Benchmark for LaNiSi2 (Cmcm)

Debye temperature: calculated: DFT (r2SCAN) 439 K | lab: 451 K (calorimetric, low-temperature heat capacity)